DFT results

| formula | symmetry | case | theory | bulk modulus [GPa] | experimental value |
|---|---|---|---|---|---|
| GaAlN2 | P3m1, No. 156 | - | DFT-PBEsol | 196 | - |
| 3C-Ag | - | - | SevenNet-0 (machine-learned potential) | 91 | bulk modulus = 101.2 GPa (single crystal, from literature single-crystal elastic constants) |
| MgO | F-43m, No. 216 | - | WC | 112 | MgO (phase not stated): bulk modulus = 156 GPa (isothermal, Murnaghan fit to 94.1 GPa, diamond anvil compression) |
| MgSnN2 | P3m1 | - | DFT (LDA) | 127 | - |
| MnFeCo6 | P4/mmm, No. 123 | - | SevenNet-l3i5 (machine-learned potential) | 182 | - |
| tetrataenite (NiFe) | - | - | DFT-PBEsol | 204 | - |
| RhSb3 | Im-3, No. 204 | - | PET-OMAD-S (machine-learned potential) | 89 | bulk modulus = 95 GPa (skutterudite, powder, 298 K, Birch fit below 10 GPa, B0' fixed at 6, high-pressure XRD) |
| Cd3SSeTe | P3m1, No. 156 | - | PET-MAD-S 1.6 (machine-learned potential) | 46 | - |
| Sn | P63/mmc, No. 194 | - | DFT (LDA) | 46 | Sn (I41/amd): bulk modulus = 52.9 GPa |
| In4PAs3 | Pc | - | MACE-MPA-0 (machine-learned potential) | 57 | - |
| cuprite Cu2O | - | - | DFT-r2SCAN | 127 | bulk modulus = 111.96 GPa (Cu2O type, adiabatic, Hill average from single-crystal elastic constants, ultrasonic pulse) |
| K2PdC2 | P-3m1, No. 164 | at the lattice parameters of Rb2PdC2 | DFT-PBEsol | 27 | - |
| SnHgSeTe | R3m, No. 160 | - | DFT (LDA) | 61 | - |
| PtAl2 | I4/mcm, No. 140 | - | DFT-PBE | 133 | - |
| NbTi | Pm-3m, No. 221 | - | PET-OMAD-S (machine-learned potential) | 116 | - |
| PbPt2O3 | Cmmm, No. 65 | - | MACE-MPA-0 (machine-learned potential) | 90 | - |
| PbSO4 | Pmn21, No. 31 | - | r²SCAN+rVV10 | 53 | PbSO4 (Pnma): bulk modulus = 59 GPa (synchrotron X-ray diffraction in a diamond anvil cell) |
| RhCu5Al2 | R-3m, No. 166 | - | PET-OMat-S (machine-learned potential) | 148 | - |
| Ti2SiGe | Pmmm, No. 47 | - | MACE-MPA-0 (machine-learned potential) | 114 | - |
| zinc-blende SiGe | - | - | DFT-PBE | 74 | - |
| BaSrNiAsO6 | F-43m, No. 216 | - | MACE-MPA-0 (machine-learned potential) | 129 | - |
| B2 MnV | - | - | DFT (LDA) | 286 | - |
| Al2PAs | P3m1, No. 156 | - | GFN1-xTB (tight binding) | 68 | - |
| B3 AlSb | - | at the lattice parameters of GaSb | SevenNet-l3i5 (machine-learned potential) | 57 | unstrained AlSb (4-coordinated, F-43m): bulk modulus = 57.3 GPa |